Simulation summary

HSE06@PBE run on rhombohedral GaAlO3 (space group R3c), under biaxial strain of -1.6% in the (0001) plane finished: calculated smallest direct gap = 5.609 eV [observed: GaAlO3 (alloy, R-3c): band gap = 6.45 eV (film, XPS energy-loss onset)]
PBE+U run on Eu3Ni6Au2 (space group Im-3m) finished: formation energy = -0.17 eV/atom